Calculated properties

InAlP2 (space group P3m1); GFN1-xTB (tight binding); G_Hill: 29.06 GPa; VRH Young's modulus: 76.38 GPa; second-order elastic constant C11: 110.4 GPa; second-order elastic constant C12: 50.91 GPa; second-order elastic constant C13: 39.65 GPa; second-order elastic constant C33: 136.4 GPa
PbTiO3 (space group Pm-3m), on the lattice of PbZrO3; PET-OMAD-S (machine-learned potential); G_Hill: 53.95 GPa; VRH Young's modulus: 133.9 GPa; second-order elastic constant C11: 134.0 GPa; second-order elastic constant C12: 62.39 GPa; second-order elastic constant C44: 71.02 GPa; ν (Hill average): 0.241; vs observed: unstrained PbTiO3 (P4mm): Young's modulus 81 GPa (298 K); unstrained PbTiO3 (cubic paraelectric, Pm-3m): C11 234 GPa (783 K), C44 62 GPa (783 K); unstrained PbTiO3 (phase not stated): Poisson's ratio 0.2 (approximate, ceramic with PbTiO3 main phase)
LiCl (space group P63mc); MACE-MPA-0+D3(BJ) (machine-learned potential); G_Hill: 7.43 GPa; VRH Young's modulus: 20.32 GPa; second-order elastic constant C11: 37.47 GPa; second-order elastic constant C12: 24.17 GPa; second-order elastic constant C13: 19.13 GPa; second-order elastic constant C33: 33.10 GPa; vs observed: LiCl (NaCl structure, Fm-3m): Young's modulus 47.97 GPa (polycrystal, 298 K, Voigt-Reuss-Hill average of single-crystal constants, from single-crystal elastic constants); LiCl (rock salt, Fm-3m): shear modulus 20.04 GPa (300 K, Hill average of measured single-crystal constants, ultrasonic pulse)
bcc Fe (space group Im-3m); MEAM (force field); G_Hill: 86.81 GPa; VRH Young's modulus: 223.2 GPa; second-order elastic constant C11: 243.2 GPa; second-order elastic constant C12: 138.6 GPa; second-order elastic constant C44: 121.9 GPa; vs observed: shear modulus 81.4 GPa (polycrystal, 293 K, soft), Young's modulus 211.4 GPa (293 K, soft), C11 237 GPa (bcc, 250 K), C12 141 GPa (α, single crystal), C44 116 GPa (α (ferrite), single crystal)
L12 Ni3Fe (space group Pm-3m), on the lattice of Ni3Al; MACE-MPA-0 (machine-learned potential); G_Hill: 98.80 GPa; VRH Young's modulus: 254.3 GPa; second-order elastic constant C11: 290.2 GPa; second-order elastic constant C12: 153.2 GPa; second-order elastic constant C44: 126.3 GPa; vs observed: unstrained Ni3Fe (Pm-3m): C11 250.8 GPa (rectangular parallelepiped resonance), C12 148 GPa (298 K), C44 124 GPa (298 K)
rhombohedral Sc4YN5 (space group R-3m); PET-OMAD-S (machine-learned potential); G_Hill: 154.5 GPa; VRH Young's modulus: 366.1 GPa; second-order elastic constant C11: 396.6 GPa; second-order elastic constant C12: 93.61 GPa; second-order elastic constant C13: 88.66 GPa; second-order elastic constant C33: 406.8 GPa
cubic Rb2WBr6 (space group Fm-3m); PET-OMat-S (machine-learned potential); G_Hill: 4.32 GPa; VRH Young's modulus: 11.17 GPa; second-order elastic constant C11: 12.63 GPa; second-order elastic constant C12: 7.13 GPa; second-order elastic constant C44: 5.85 GPa; ν (Hill average): 0.292
Zr2HfCN2 (space group I4/mmm); SevenNet-l3i5 (machine-learned potential); G_Hill: 137.9 GPa; VRH Young's modulus: 349.5 GPa; second-order elastic constant C11: 446.1 GPa; second-order elastic constant C12: 203.8 GPa; second-order elastic constant C13: 133.0 GPa; second-order elastic constant C33: 424.5 GPa
rhombohedral WRu3O8 (space group R-3); MACE-MPA-0 (machine-learned potential); G_Hill: 111.9 GPa; VRH Young's modulus: 294.2 GPa; second-order elastic constant C11: 436.2 GPa; second-order elastic constant C12: 193.4 GPa; second-order elastic constant C13: 203.2 GPa; second-order elastic constant C33: 332.7 GPa
MgZn6O7 (space group Imm2); MACE-MPA-0 (machine-learned potential); G_Hill: 42.34 GPa; VRH Young's modulus: 114.4 GPa; ν (Hill average): 0.351; isotropic aggregate V_P: 6.033 km s⁻¹; polycrystalline transverse sound velocity: 2.892 km s⁻¹; Debye characteristic temperature from elastic data: 418.5 K
cubic TiAs (space group Fm-3m); PET-MAD-S 1.6 (machine-learned potential); G_Hill: 71.97 GPa; VRH Young's modulus: 177.4 GPa; second-order elastic constant C11: 266.5 GPa; second-order elastic constant C12: 32.46 GPa; second-order elastic constant C44: 51.42 GPa; ν (Hill average): 0.232
cubic Au4InSb (space group F-43m); MACE-MPA-0 (machine-learned potential); G_Hill: 8.20 GPa; VRH Young's modulus: 23.84 GPa; second-order elastic constant C11: 86.75 GPa; second-order elastic constant C12: 83.27 GPa; second-order elastic constant C44: 19.77 GPa; ν (Hill average): 0.453
2H-AlN; PET-OMAD-S+D3(BJ) (machine-learned potential); G_Hill: 118.8 GPa; VRH Young's modulus: 298.1 GPa; energy difference ΔE with respect to the zincblende phase: -22.99 meV atom⁻¹; ν (Hill average): 0.254; empirically estimated Vickers hardness: 17.95 GPa; isotropic aggregate V_P: 10.44 km s⁻¹; vs observed: shear modulus 127 GPa (typical polycrystalline ceramic, density 3.23 g/cm3), Young's modulus 350 GPa (hexagonal, ceramic), Poisson's ratio 0.24 (ceramic, 298 K, hot-pressed), Knoop hardness 1230 kgf/mm², or 12.06 GPa (hexagonal, load 1 kgf), longitudinal speed of sound 10127 m/s, or 10.127 km/s (wurtzite)
hexagonal diamond Si (space group P63/mmc); Stillinger-Weber (force field); G_Hill: 47.96 GPa; VRH Young's modulus: 124.3 GPa; ΔE relative to Cmcm: -189.8 meV atom⁻¹; ν (Hill average): 0.296; empirically estimated Vickers hardness: 7.242 GPa; isotropic aggregate V_P: 8.427 km s⁻¹; vs observed: Si (Fd-3m): Young's modulus 160 GPa (roughly), Poisson's ratio 0.28 (298 K), longitudinal speed of sound 8.95 km/s (298 K, isotropic average from elastic moduli); Si (amorphous): Knoop hardness 1183 kgf/mm²; Si (diamond cubic, Fd-3m): shear modulus 63.7 GPa (300 K, square root of c44(c11-c12)/2 from single-crystal constants)
BaFe2ZrO6 (space group P4/mmm); PET-OMat-S (machine-learned potential); G_Hill: 55.01 GPa; VRH Young's modulus: 146.7 GPa; second-order elastic constant C11: 244.3 GPa; second-order elastic constant C12: 123.7 GPa; second-order elastic constant C13: 82.13 GPa; second-order elastic constant C33: 260.1 GPa
rhombohedral Bi2FeAlO6 (space group R3); MACE-MPA-0 (machine-learned potential); G_Hill: 48.40 GPa; VRH Young's modulus: 125.8 GPa; second-order elastic constant C11: 220.6 GPa; second-order elastic constant C12: 106.3 GPa; second-order elastic constant C13: 38.18 GPa; second-order elastic constant C33: 164.8 GPa
α-cristobalite SiO2; SevenNet-l3i5 (machine-learned potential); G_Hill: 40.77 GPa; VRH Young's modulus: 65.74 GPa; second-order elastic constant C11: 57.07 GPa; second-order elastic constant C12: 2.91 GPa; second-order elastic constant C13: -5.52 GPa; second-order elastic constant C33: 46.38 GPa; vs observed: shear modulus 39.1 GPa (Hill average of Brillouin-scattering elastic constants), Young's modulus 65.2 GPa (single crystal, Brillouin scattering), C11 59.4 GPa (single crystal, Brillouin scattering), C12 3.8 GPa (single crystal, Brillouin scattering), C13 -4.4 GPa (Brillouin scattering), C33 42.4 GPa (Brillouin scattering)
Mg3Se2S (space group Imm2); DFT (PBE); G_Hill: 17.40 GPa; VRH Young's modulus: 46.64 GPa; ν (Hill average): 0.340; isotropic aggregate V_P: 5.021 km s⁻¹; polycrystalline transverse sound velocity: 2.472 km s⁻¹
tetragonal ordered AlSb0.5As0.25P0.25 (space group P-42m); PET-MAD-S 1.6 (machine-learned potential); G_Hill: 34.26 GPa; VRH Young's modulus: 86.39 GPa; second-order elastic constant C11: 89.93 GPa; second-order elastic constant C12: 45.06 GPa; second-order elastic constant C13: 44.74 GPa; second-order elastic constant C33: 93.35 GPa
monoclinic YScGa2N4 (space group P2/m), same cell size and shape as YScAl2N4; DFT-LDA; G_Hill: 112.4 GPa; VRH Young's modulus: 295.2 GPa
orthorhombic ordered In0.5Ga0.5P0.5As0.5 (space group Pmm2); DFT (PBEsol); G_Hill: 36.48 GPa; VRH Young's modulus: 92.75 GPa; ν (Hill average): 0.271; empirically estimated Vickers hardness: 5.509 GPa; isotropic aggregate V_P: 4.806 km s⁻¹
orthorhombic ordered Ba0.5Sr0.5RuO3 (space group Imm2); SevenNet-0 (machine-learned potential); G_Hill: 33.19 GPa; VRH Young's modulus: 92.44 GPa
cubic MoTeBr (space group F-43m); SevenNet-l3i5 (machine-learned potential); G_Hill: 15.63 GPa; VRH Young's modulus: 41.96 GPa; second-order elastic constant C11: 67.40 GPa; second-order elastic constant C12: 32.91 GPa; second-order elastic constant C44: 14.63 GPa; ν (Hill average): 0.343
diamond-cubic Ge; DFT-LDA; G_Hill: 55.04 GPa; VRH Young's modulus: 131.9 GPa; second-order elastic constant C11: 127.6 GPa; second-order elastic constant C12: 45.28 GPa; second-order elastic constant C44: 66.87 GPa; vs observed: shear modulus 52 GPa (300 K, sqrt(C44(C11-C12)/2) from single-crystal constants), Young's modulus 130 GPa, C11 129 GPa (diamond), C12 48 GPa (diamond), C44 67.1 GPa (at room temperature, by ultrasonic waves, on a single crystal)